Simulation summary

Compound, Symmetry, Theory, Bulk modulus K calculated within the RPA [GPa], experiment
ThRh₅As₂, No. 71, the RPA on the bulk modulus (on r²SCAN's orbitals), 198, -
B2 NiAl, Pm-3m, the RPA on the bulk modulus (on r²SCAN's orbitals), 152, bulk modulus 166 GPa
calcite-type AlBO₃, No. 167, the RPA on the bulk modulus (on r²SCAN's orbitals), 220, bulk modulus 207.2 GPa (synchrotron powder XRD in a diamond anvil cell at room temperature)